Nb6I13F (Aea2) by r²SCANh → magnetic moment 0.0 Bohr magnetons per atom
NaZr27Bi18N18 (0001) (P3m1) by r²SCAN → surface energy σ 0.1 J m-2
Ca5O(PO4)3 (P63/m) by r²SCAN → largest site-resolved magnetic moment 0.86 Bohr magnetons, magnetisation μ0M 0.00 T, min(E_non-FM) − EFM -8 meV per magnetic atom
CoNi3Si6P2 (01-15) (R-3m), without spin polarization by r²SCAN → surface energy σ 1.0 J m-2
Sc4N3Br (R-3m) by r²SCAN → E_f -1.9 eV atom⁻¹
Ba2GaSbO6 (Fm-3m) by r²SCAN → E_f -2.4 eV atom⁻¹
LuYAl2O6 (Pmc21) by HSE → theoretical bandgap energy 7.6 eV
RbY3Zr2O9 (P21/m) by GGA-PBEsol → E_f -3.3 eV atom⁻¹
NaSrBi2Se4 (I-4m2) by r²SCAN+rVV10 → theoretical bandgap energy 0.0 eV
Cd4B6O13 (I-43m) by r²SCAN → electron effective mass 0.58 m_0
La3Mg3HfTaO12 (Ia-3) by r²SCAN → incompressibility 141 GPa
RbCuZrS3 (P21/m) by r²SCAN → E_f -1.5 eV atom⁻¹
BaSr3Ti2Ge2O12 (P4/mmm) by r²SCAN → magnetic moment 0.0 Bohr magnetons per atom
GaAl3Sb4 (Pmn21) by HSE → theoretical bandgap energy 1.3 eV
LaInO3 (R3c) by r²SCAN → mean atomic volume 14 A^3/atom [lab value: LaInO3 (Pnma): volume = 13.97 Å³/atom (295 K, diffraction)]
HfZr3C4 (Cmmm) by r²SCAN → density ρ 8.03 g/cm3, formation energy with respect to competing phases 2 meV/atom, cohesive energy of the solid 7.76 eV atom⁻¹, N(EF) 0.12 per eV per atom